Computed values

K6Fe2O5 [Cm]
functional: SevenNet-l3i5 (machine-learned potential)
average volume per atom: 21 Å3/atom

CoAg₄Ni₃ [#6]
functional: EAM (force field)
average volume per atom: 14 Å3/atom

Pt₂Pb₅ [#166]
functional: MACE-MPA-0 (machine-learned potential)
average volume per atom: 28 Å3/atom

ZrIrNiSn [#160], [112̄0] axis strained uniaxially by -1.2%
functional: DFT-r2SCAN
average volume per atom: 17 Å3/atom

Lu3CuO6 [P-1], +1.5% uniaxial strain along [010]
functional: DFT-PBEsol
average volume per atom: 12 Å3/atom

ZrNbMn₂Ge₂ [#99]
functional: PET-OMat-S (machine-learned potential)
average volume per atom: 16 Å3/atom

WAu₃Ni [#15]
functional: EAM (force field)
average volume per atom: 16 Å3/atom

Fe₂Co₂Pd₅Au₃ [#8]
functional: DFT-r2SCAN
average volume per atom: 15 Å3/atom

ordered Ga₁.₇₅Al₀.₂₅PBi [#160]
functional: SevenNet-l3i5 (machine-learned potential)
average volume per atom: 26 Å3/atom

MgGeO₃ [#11], [010] axis strained uniaxially by +1.5%
functional: MACE-MPA-0+D3(BJ) (machine-learned potential)
average volume per atom: 12 Å3/atom
lab value: unstrained MgGeO3 (C2/c): volume = 10.88 Å³/atom (293 K, diffraction)

B20 CoGe [#198], +0.75% isotropic strain within the (111) plane
functional: PET-OMat-S (machine-learned potential)
average volume per atom: 13 Å3/atom

Zr₄CN₃ [#65]
functional: DFT-PBEsol
average volume per atom: 12 Å3/atom

PbSnBeSe3 [P21/m]
functional: DFT-r2SCAN
average volume per atom: 28 Å3/atom

Ti₂CuAl₂ [#160]
functional: SevenNet-0 (machine-learned potential)
average volume per atom: 16 Å3/atom

ordered Hf₀.₅Zr₀.₅Se₁.₇₅Te₀.₂₅ [#6], [100] axis strained uniaxially by +1.5%
functional: rev-vdW-DF2
average volume per atom: 26 Å3/atom

Kr [#225], under 6 GPa pressure
functional: BEEF-vdW
average volume per atom: 33 Å3/atom